Crystal, Symmetry, Case, Functional, Result, observed
TiVB2, Amm2, -, "phonons alone in r²SCAN, at 300 K", mean free path of electrons at 300 K in r2SCAN 7.8 nm, -
Zr3O, R-3c, -, r2SCAN meta-GGA, energy of formation -1.52 eV/atom, -
NbSbO4, C2/c, -, HSE06 hybrid DFT, "electronic permittivity 5.52; lowest optical vibration at Γ -204 cm⁻¹; highest vibration at Γ, with the longitudinal shift 925 cm⁻¹; largest principal Born charge of Nb 10.16 e; largest principal refractive index 2.51", -
potassium calcium fluoride, I4/mcm, temperature: 300, "PET-OMAD, anharmonic (SCPH), static frequency at 300 K (on a structure that the potential relaxed and DFT didn't)", static frequency of the lowest optical mode at Γ at 300 K by SCPH in a learned potential -30 cm⁻¹, -
Na2SbAsSe4, C2, -, DD-RSH-CAM with spin-orbit coupling, theoretical band gap 1.01 eV, -
fluorite-type SrCl2, Fm-3m, -, r2SCAN meta-GGA, lowest optical vibration 140 cm⁻¹; width of negative permittivity between 30 and 330 cm⁻¹ 88 cm⁻¹, -
Ti6C3O4, C2/m, -, r²SCAN+rVV10, energy of formation -2.20 eV/atom, -
Rh2HgSn, Fm-3m, -, DFT (PBEsol), volume 16.4 Å³/atom, -
bismuth niobate, I41/amd, -, r2SCAN meta-GGA, net moment 0.00 μB/atom, -
PbCdYb2, P4/mmm, -, r2SCAN meta-GGA, energy of formation -0.56 eV/atom, -
Al2ZnMo, I4/mmm, -, r2SCAN meta-GGA, net moment 0.00 μB/atom, -
Tl2MgHfS4, I-42m, -, r²SCAN+rVV10, energy of formation -1.17 eV/atom, -
ThZnTeO6, Pna21, -, HSE06 hybrid DFT, volume 12.6 Å³/atom, -
vacancy-ordered double perovskite cesium tellurium chloride, -, -, r²SCAN+rVV10, change of the mean refractive index with pressure 56.59 10⁻³ per GPa; largest stress-optic coefficient 20.93 per TPa; largest acousto-optic figure of merit for longitudinal sound 63.42 10⁻¹⁵ s³/kg; largest Brillouin figure n⁷p²/ρv 590 10⁻⁹ m² s/kg, -
BeRh3H, P4/mmm, -, "phonons alone in r²SCAN, at 300 K", mean free path of electrons at 300 K in r2SCAN 3.6 nm, -
PtBa2, P42/mnm, -, rev-vdW-DF2, density 6.11 g/cm³; energy above competing phases -12 meV/atom; states at Fermi level 0.35 per eV per atom, -
SnLi, P2/m, -, r2SCAN meta-GGA, volume 20.6 Å³/atom, volume = 20.53 Å³/atom (diffraction)
Pd2Hg, I4/mmm, -, r2SCAN meta-GGA, volume 16.7 Å³/atom, -
boron nitride, Cmme, -, r²SCAN+D4, "lowest optical vibration 124 cm⁻¹; highest vibration at Γ, with the longitudinal shift 1653 cm⁻¹; total width of the hyperbolic ranges 435 cm⁻¹", -
MoTaIn2S4, P-6m2, -, "r²SCAN, from the optical spectrum", plasma energy of the free electrons 4.05 eV, -
Bi2InNa, P4/mmm, -, "PBEsol, fully quasi-harmonic", mean linear thermal expansion at 300 K in the full quasi-harmonic approximation by PBEsol 33.7 10⁻⁶/K, -
CuAcSb2, I4/mmm, -, r²SCAN+rVV10, density 8.36 g/cm³; energy above competing phases -6 meV/atom; cohesive energy 4.19 eV/atom; states at Fermi level 0.33 per eV per atom, -
WCdPb2O6, R3, -, HSE06 with spin-orbit coupling, Rashba coefficient of the valence edge in HSE06 0.16 eV Å; overall share of the conduction edge's spins on one axis in HSE06 38 %; excess of the least direct gap over the band gap with spin-orbit coupling in HSE06 0.01 eV; overall share of the valence edge's spins on one axis in HSE06 38 %; valley splitting of the valence edge in HSE06 0.000 meV, -
KWO2N, Pma2, -, r²SCAN+rVV10, density 7.23 g/cm³; energy above competing phases 81 meV/atom; cohesive energy 5.71 eV/atom; states at Fermi level 0.02 per eV per atom, -